HSE06 predicts that Ag5Se2Cl (space group #12) has a calculated VBM–CBM gap of 1.79 eV.
r2SCAN gives BaNiGe2 (space group #63) (at the lattice parameters of CaNiGe2) a θ_D from the mean sound velocity of 349.6 K.
r2SCAN+D3(BJ)-ATM predicts that CdSbS2Cl (space group #12) has a cell volume per atom of 23.7 Å³/atom. In experiments on CdSbS2Cl (Pnma), the volume is 23.80 Å³/atom (293 K, diffraction).
r2SCAN predicts that Ti6Sb2O (space group #12) has an average DOS within approximately ±0.2 eV of the Fermi level of 0.814 states/eV per atom.
WC predicts that bcc Ar (remark: doubtful: it includes the strain energy of another functional's geometry) has a total energy with respect to the face-centered cubic phase of 2.02 meV/atom.
rMS-RPBEl gives ZnInSbSe (space group #160) a cell volume per atom of 30.0 Å³/atom.
PBEsol predicts that CoAg6Cu5 (space group #71) has a magnetic moment of 0.13 μB/atom.
HSE06 predicts that V6GaN (space group #148) has an average DOS within approximately ±0.2 eV of the Fermi level of 0.552 states/eV per atom.